MnKO4 (Pnma); r²SCAN; atomic volume 15.7 Å3/atom; vs lab value: volume 16.20 Å³/atom (diffraction)
Al2Zn2HgNb2Si2 (Amm2); r²SCAN; net magnetization 0.00 μB/atom
Mo5NiP2 (Ima2); r²SCAN+rVV10; net magnetization 0.00 μB/atom
W4Co6TlLi5Rb2O22 (P3); r²SCAN+U; maximum local moment m_max 2.44 μ_B; saturation magnetization 0.00 T; min(E_non-FM) − EFM -67.6 meV per magnetic atom
TaRuNiO6 (Pmn21); r²SCAN+U; bulk modulus B 208 GPa
CoFe3Y2Si4 (P-4m2), double counting: fixed, bands: r2scan, kelvin: 600; r²SCAN+DMFT at 600 K with a fixed double counting, paramagnetic; calculated paramagnetic-phase band gap from dynamical mean-field theory 0.0 eV; maximum persistent local magnetic moment along one axis in the paramagnetic state (DMFT) 0.92 μ_B; largest instantaneous local magnetic moment along one axis from DMFT 1.93 μ_B
Ru2BaO5 (Cmmm); r²SCAN; calculated direct band gap 0.31 eV
GaInO2 (I4/mmm); r²SCAN; mass density 6.56 g/cm3; formation energy ΔEcp relative to the most competing phases 161 meV per atom; cohesive energy of the solid 4.26 eV per atom
FeCuBaO3 (Pc); r²SCAN+U; maximum local moment m_max 3.67 μ_B; saturation magnetization 0.00 T; min(E_non-FM) − EFM -264 meV per magnetic atom
Mn3SrO4 (P63mc); r²SCAN+U; bulk modulus B 98 GPa
Mn3WNb12 (Fm-3); r²SCAN; ΔHf 0.00 eV per atom
MnPo2 (P-3m1), double counting: fixed, kelvin: 600; r²SCAN+DMFT at 600 K with a fixed double counting, paramagnetic; calculated paramagnetic-phase band gap from dynamical mean-field theory 0.0 eV; maximum persistent local magnetic moment along one axis in the paramagnetic state (DMFT) 3.37 μ_B; largest instantaneous local magnetic moment along one axis from DMFT 3.57 μ_B
Mn12Ti12N5 (F-43m); r²SCAN; wavenumber of the lowest optical phonon at the Γ point 127 1/cm; frequency of the highest optical mode at q = 0 neglecting LO–TO splitting 660 1/cm
Ca2CuSe3 (P21/c); r²SCAN; ΔHf -1.48 eV per atom
Mg2NbN3 (Cmc21); r²SCAN; ΔHf -1.20 eV per atom
TiGa2S5 (Cmcm); r²SCAN+rVV10; atomic volume 21.7 Å3/atom
BeSrRb2H6 (P3); r²SCAN; atomic volume 17.1 Å3/atom
Cu4TiAs2P2 (P-3m1); r²SCAN+rVV10; atomic volume 15.4 Å3/atom
LiFeAlH6 (R3); r²SCAN; H2 release energy 0.26 eV per molecule; relative mass loss Δm/m0 for the first H2 release step 4.73 %
Ge5OSe4 (P21/c); r²SCAN; mass density 4.99 g/cm3; formation energy ΔEcp relative to the most competing phases 65 meV per atom; cohesive energy of the solid 3.63 eV per atom
VNb4N5 (P63/mmc); r²SCAN; maximum local moment m_max 1.41 μ_B; saturation magnetization 0.00 T; absolute DOS spin polarization at EF 0.00 %; min(E_non-FM) − EFM -88 meV per magnetic atom
rhombohedral AlBiO3; HSE; calculated direct band gap 4.14 eV
Ta2FeTe6 (C2/m); r²SCAN+rVV10; mass density 8.22 g/cm3; formation energy ΔEcp relative to the most competing phases 77 meV per atom; cohesive energy of the solid 4.32 eV per atom; N(EF) 0.38 per eV per atom
Pd2SnBi2 (P-3m1); r²SCAN+rVV10; atomic volume 24.4 Å3/atom